* elpasolite-type Cs$_2$AgInF$_6$, +3% uniaxial strain along [001], other dimensions held: HSE06@PBE computed smallest direct gap 4.020 eV
* ZrSiO$_4$ (P2): vdW-DF-cx computed smallest direct gap 4.869 eV
* CaCdBr$_4$ (P2/m): HSE06@PBE computed smallest direct gap 4.135 eV
* ScZnAlO$_4$ (R3m), -2% biaxial strain in the (0001) plane: revTPSS computed smallest direct gap 3.209 eV
* Ba$_2$OI$_2$ (Cmmm), +1% uniaxial strain along [010]: HSE06@PBE computed smallest direct gap 3.579 eV
* AlBN$_2$ (P$\bar{4}$m2): LDA (VWN) computed smallest direct gap 2.979 eV
* ordered W$_{0.5}$Mo$_{0.5}$S$_2$ (P$\bar{6}$m2), at 0.5 GPa: HSE06@PBE computed smallest direct gap 2.175 eV; vs measured: W0.5Mo0.5S2 (alloy, 2H, P63/mmc) at ambient pressure: smallest direct gap = 1.94 eV (80 K, reflectance spectroscopy)
* LiTaO$_3$ (C2/c): PBE0@PBE computed smallest direct gap 6.808 eV; vs measured: LiTaO3 (R3c): smallest direct gap = 4.9 eV (298 K)